Computed values

Formula & Symmetry & Case & Functional & Remark & Result & experimental value \\
\hline
LiAl(CN2)2 & Pbcn, orthorhombic & - & r2SCAN & - & ρ_calc 2.39 g cm⁻³; decomposition energy (negative if stable) -3 meV/atom; cohesive energy E_c 5.60 eV per atom & - \\
LaAg5In2 & Pnma, orthorhombic & - & r2SCAN & - & magnetic moment 0.00 Bohr magnetons per atom & - \\
spinel MgSc2Se4 & Fd-3m & - & an optimally tuned hybrid (PBE-based, with a spin-orbit correction) & - & computed E_g,dir − E_g,fund (OT hybrid functional) 0.00 eV & - \\
Mg3InN3 & P2/m, monoclinic & (0 0 1) facet & r2SCAN & - & ionization potential 4.10 eV & - \\
InSnBSe5 & P1 & - & r²SCAN+rVV10 & without spin-orbit coupling & computed bandgap energy 0.06 eV & - \\
alpha-arsenic triselenide & - & - & r²SCAN+D4 & - & shear modulus G 12 GPa; modulus of elasticity 30 GPa & As2Se3 (amorphous): shear modulus 8 GPa; As2Se3 (amorphous, glass): Young's modulus 18.3 GPa \\
VNiSb & I4/mmm, tetragonal & - & r2SCAN & - & ρ_calc 8.21 g cm⁻³; decomposition energy (negative if stable) 12 meV/atom; cohesive energy E_c 4.20 eV per atom; electronic DOS g(E_F) 0.48 per eV per atom & - \\
Co3Ni3C & P-3m1 & - & r2SCAN & the magnetic order is undecided & magnetic moment 1.10 Bohr magnetons per atom & - \\
MgRu3Sb3 & P1, triclinic & - & r²SCAN+rVV10 & - & ρ_calc 9.13 g cm⁻³; decomposition energy (negative if stable) 87 meV/atom; cohesive energy E_c 4.52 eV per atom; electronic DOS g(E_F) 0.27 per eV per atom & - \\
silica & Ia-3, cubic & - & r²SCAN0 & - & computed smallest direct gap 9.11 eV; ρ_calc 2.67 g cm⁻³; decomposition energy (negative if stable) 22 meV/atom & SiO2 (P42/mnm): optical gap 8.75 eV (single crystal, 290 K, optical absorption threshold); SiO2 (amorphous, fused silica): density 2.21 g/cm³ (298 K) \\
CoWO3(CO3) & R3, rhombohedral & - & r²SCAN+U+rVV10 & - & ρ_calc 6.19 g cm⁻³; decomposition energy (negative if stable) 140 meV/atom & - \\
SrCaCo4P4 & P4/mmm & double counting: fixed, bands: pbesol, kelvin: 600 & PBEsol+DMFT at 600 K with a fixed double counting, paramagnetic & - & DMFT spectral gap in the paramagnetic state 0.0 eV; mass enhancement m*/m from DFT+DMFT 1.53; DMFT Sommerfeld coefficient per mole of formula units 47.5 mJ/(mol K²); largest persistent on-site moment along one axis in the paramagnetic DMFT solution 0.32 Bohr magnetons; maximum DMFT instantaneous local moment √⟨m_z²⟩ 1.39 Bohr magnetons & - \\
MoH2F8 & P2_1, monoclinic & - & r²SCAN+rVV10 & - & ρ_calc 3.30 g cm⁻³; decomposition energy (negative if stable) 7 meV/atom; cohesive energy E_c 3.94 eV per atom & - \\
bismuth antimonide & Pmma, orthorhombic & - & r²SCAN+D4 & - & ρ_calc 8.18 g cm⁻³; decomposition energy (negative if stable) 27 meV/atom; electronic DOS g(E_F) 0.09 per eV per atom & BiSb (R-3m): density 8.392 g/cm³ (284.15 K, specific gravity of Bi-Sb alloy) \\
Ni4Sb3Te2 & P-6m2 & - & r2SCAN & - & ρ_calc 8.00 g cm⁻³; decomposition energy (negative if stable) 1 meV/atom; cohesive energy E_c 3.68 eV per atom; electronic DOS g(E_F) 0.44 per eV per atom & - \\
Ag5S3 & Amm2, orthorhombic & - & r²SCAN+rVV10 & - & ρ_calc 6.69 g cm⁻³; decomposition energy (negative if stable) 22 meV/atom; cohesive energy E_c 3.22 eV per atom; electronic DOS g(E_F) 0.11 per eV per atom & - \\
CdGaAsO & P2_1/c, monoclinic & - & r²SCAN+rVV10 & - & ρ_calc 6.06 g cm⁻³; decomposition energy (negative if stable) 114 meV/atom; cohesive energy E_c 3.49 eV per atom; electronic DOS g(E_F) 0.14 per eV per atom & - \\
Cu3AlP2 & P4_2/mcm, tetragonal & - & r²SCAN+rVV10 & - & E_f -0.18 eV per atom & - \\
K2Hg3Sn2 & R-3m, rhombohedral & (11-23) facet & r²SCAN+rVV10 & - & γ_surf 0.32 J/m2 & - \\
ZrMoO4 & P2_1/c, monoclinic & - & r2SCAN & - & V/N 11.4 Å3/atom & - \\
LaPtAu & P-62m, hexagonal & pair: Au Pt & a learned potential & - & energy cost of the most favorable two-atom site exchange from a machine learning interatomic potential, in cells relaxed by that potential and not by DFT 0.14 eV; lowest alternative site-ordering energy with the crystal as zero, by MLIP on cells optimised with the MLIP and not DFT (smallest cells, or any cell when clearly below zero) 14 meV/atom & - \\
Cu4FeTiO6 & Cm, monoclinic & - & r²SCAN+U & - & incompressibility 118 GPa & - \\
sarcopside-type nickel phosphate & P2_1/c, monoclinic & - & r²SCAN+U & - & ρ_calc 4.38 g cm⁻³; decomposition energy (negative if stable) -31 meV/atom & - \\
In33As28S7 & R3, rhombohedral & - & r²SCAN+rVV10 & - & E_f -0.40 eV per atom & - \\